GeSi<sub>5</sub> in P3m1, (0001)-plane biaxial strain: +2%; DFT (PBE); volume 22 Å³ per atom
ordered Mg<sub>0.5</sub>Zn<sub>0.5</sub>O in P3m1, (0001)-plane biaxial strain: +0.5%; MACE-MPA-0 (machine-learned potential); volume 12 Å³ per atom
SnMoSe<sub>4</sub> in P3m1; vdW-DF; volume 27 Å³ per atom
C40 VSi<sub>2</sub> in P6<sub>4</sub>22; PET-OMat-S (machine-learned potential); volume 13 Å³ per atom; vs experiment: volume 12.82 Å³/atom (diffraction)